[r2SCAN+rVV10] C10H22MnN4O16P4 in P-1, no. 2, 7.5 GPa: V/N = 7.6 Å3/atom; vs experiment: C10H22MnN4O16P4 (P-1) at ambient pressure: volume = 9.59 Å³/atom (291 K, diffraction)
[r2SCAN] Nb3 Ni4 Ru5 in Pmmm, no. 47, -1% (100) biaxial strain: V/N = 13.3 Å3/atom
[PET-MAD-S 1.6 (machine-learned potential)] PtCu3 in Pm-3m: V/N = 12.5 Å3/atom
[PBEsol] Cu5 Sn1 in Cmmm, no. 65, 12 GPa: V/N = 12.1 Å3/atom
[r2SCAN] ordered YAgSe0.75S0.25Te in Pm, no. 6: V/N = 26.9 Å3/atom
[rVV10] tantalum(IV) selenide (TaSe2) in R3m, no. 160, 6 GPa: V/N = 20.7 Å3/atom; vs experiment: TaSe2 (P63/mmc) at ambient pressure: volume = 21.75 Å³/atom (diffraction)
[PBEsol] S1 Sb1 Sc2 in R-3m, no. 166: V/N = 20.5 Å3/atom
[vdW-DF3-opt2] As2 Ba3 Bi1 Na3 in P-62m, no. 189, 3 GPa: V/N = 29.0 Å3/atom
[r2SCAN] Cs2 F6 Na1 Zn1 in Fm-3m, no. 225, -1% (111) biaxial strain: V/N = 16.3 Å3/atom
[PBEsol] TlInAl2Po4 in I422: V/N = 31.1 Å3/atom
[rigid-ion Morse (force field)] Cu2 O2 Sr1 in I41/amd, no. 141, -1.5% (100) biaxial strain: V/N = 13.4 Å3/atom
[MACE-MPA-0 (machine-learned potential)] Ag3 In1 O8 P2 in C2/m, no. 12, -1.5% (001) biaxial strain: V/N = 13.3 Å3/atom
[HSE06] UBC in Cmcm, +2.4% biaxial strain in the (001) plane: V/N = 11.8 Å3/atom
[HSE06] Ba2 In1 O4 in I4/mmm, no. 139: V/N = 16.8 Å3/atom
[PBEsol] F6 Re1 Sn1 in R-3, no. 148: V/N = 16.9 Å3/atom
[EAM (force field)] Ti in P6/mmm: V/N = 18.1 Å3/atom; vs experiment: Ti (P63/mmc): volume = 17.66 Å³/atom (diffraction)
[r2SCAN] Sc2 Si1 Zn3 in Fmmm, no. 69: V/N = 16.7 Å3/atom
[r2SCAN] C4H7I2NTe2 in Cc: V/N = 17.7 Å3/atom
[PBEsol] Mn1 Pb4 S2 Te3 in I4mm, no. 107: V/N = 28.6 Å3/atom
[PBEsol] In1 Sb4 Sc1 Y2 in I-4m2, no. 119: V/N = 28.0 Å3/atom
[rVV10] C5H3BrN2O2 in P1, no. 1, 4 GPa: V/N = 10.0 Å3/atom
[r2SCAN] In2Al3AsP4 in R3m: V/N = 23.0 Å3/atom
[HSE06] chalcopyrite CuBSe2 in I-42d, at 6 GPa: V/N = 16.0 Å3/atom
[rev-vdW-DF2] ordered TlGaSe1.75Te0.25 in P3m1, no. 156: V/N = 28.6 Å3/atom
[r2SCAN] Sb3 Sn1 in R-3m, no. 166, +2% uniaxial deformation along [11-20]: V/N = 30.8 Å3/atom
[r2SCAN] O8 P2 Rb1 Ta1 in C2/m, no. 12: V/N = 15.8 Å3/atom
[r2SCAN] Ag1 Au1 Hf2 in Pmma, no. 51: V/N = 19.2 Å3/atom
[PBEsol] Ta2RuC in P63/mmc, at 15 GPa: V/N = 12.9 Å3/atom
[r2SCAN+rVV10] anti-CdI2-type dititanium monoxide: V/N = 12.1 Å3/atom
[PBEsol] Pd6 Sb1 Te2 in I4mm, no. 107, 5 GPa: V/N = 17.9 Å3/atom
[EAM (force field)] Co1 Ni4 in R-3m, no. 166, -1.2% uniaxial deformation along [0001]: V/N = 11.0 Å3/atom
[MACE-MPA-0 (machine-learned potential)] Al4 Co1 Cu2 in C2/m, no. 12: V/N = 13.5 Å3/atom